Simulation summary

formula  symmetry  method  result  lab value
GeS  R3m  HSE06  calculated band gap 0.6 eV  GeS (phase not stated): band gap = 1.65 eV (direct)
KNaO2  P63/mmc  HSE06  calculated band gap 3.6 eV  -
strontium cadmium silicide SrCdSi  P6_3/mmc, no. 194  r²SCAN  volume 27 Å³/atom  -
barium calcium tungstate (Ba2CaWO6)  R-3, no. 148  r²SCAN  volume 15 Å³/atom  Ba2CaWO6 (I4/m): volume = 14.76 Å³/atom (diffraction)
cesium scandium antimonide CsScSb2  P-6m2, no. 187  r²SCAN  formation energy -0.7 eV/atom  -
Na2Be2Si3O9  Pnma, no. 62  r²SCAN  electronic permittivity by r2SCAN 2.37  -
L12 NiPt3  Pm-3m, no. 221  r²SCAN  formation energy -0.1 eV/atom  -
InSbSi2Se6  R3, no. 146  rev-vdW-DF2  density 4.95 g/cm³; energy above competing phases 1 meV/atom  -